First-principles data

alpha-Fe, (1 1 1) surface, 4.8 Å thin film | DFT-PBEsol | vacuum work function: 4.02 eV [expt.: work function = 4.81 eV ((111) face)]
NbW₂S₆ (Cm, no. 8), 2D sheet, 1 ML | r2SCAN+D3(BJ) | vacuum work function: 5.94 eV
NiTi (P2₁/m, no. 11), (0 1 0) surface, 6.0 Å thin film | DFT-PBEsol | vacuum work function: 4.28 eV
Mn₃Ir (P6₃/mmc, no. 194), (0001) surface, 8.0 Å thin film | RPBE (remark: doubtful) | vacuum work function: 4.79 eV
CrAu₃ (Pm3̄m, no. 221), (1 1 1) surface, 7.0 Å thin film | DFT-PBEsol | vacuum work function: 4.94 eV
MoSeTe (Pnma, no. 62), 2D sheet, number of layers: 2 | DFT (LDA) | vacuum work function: 4.75 eV
ordered Hf₀.₄Zr₀.₆S₂, Cl at the S position (ClS) (site 2 of 5) in a sheet, 1/20 substitution | DFT-r2SCAN | vacuum work function: 5.10 eV
CoAl₆, slab cut parallel to the (100) plane, thickness ≈ 9 Å, indexed as {310} in the underlying cubic cell, Cu substituted for the outermost Al | DFT-PBE | vacuum work function: 4.46 eV
Nb₄TeS₃Se₄, 2D sheet | DFT (LDA) | vacuum work function: 5.14 eV
FePS₃ (C2/m, no. 12), 2D sheet, number of layers: 2 | DFT (LDA) | vacuum work function: 5.32 eV [expt.: FePS3 (layered van der Waals crystal, C2/m): work function = 4.9 eV ((001) face, UPS)]
PtGe, slab cut parallel to the (010) plane, thickness ≈ 7 Å, Zr substituted for the outermost Pt | DFT-PBE | vacuum work function: 3.99 eV
RuFe, slab cut parallel to the (110) plane, ≈8-Å-thick layer | DFT-PBE | vacuum work function: 4.80 eV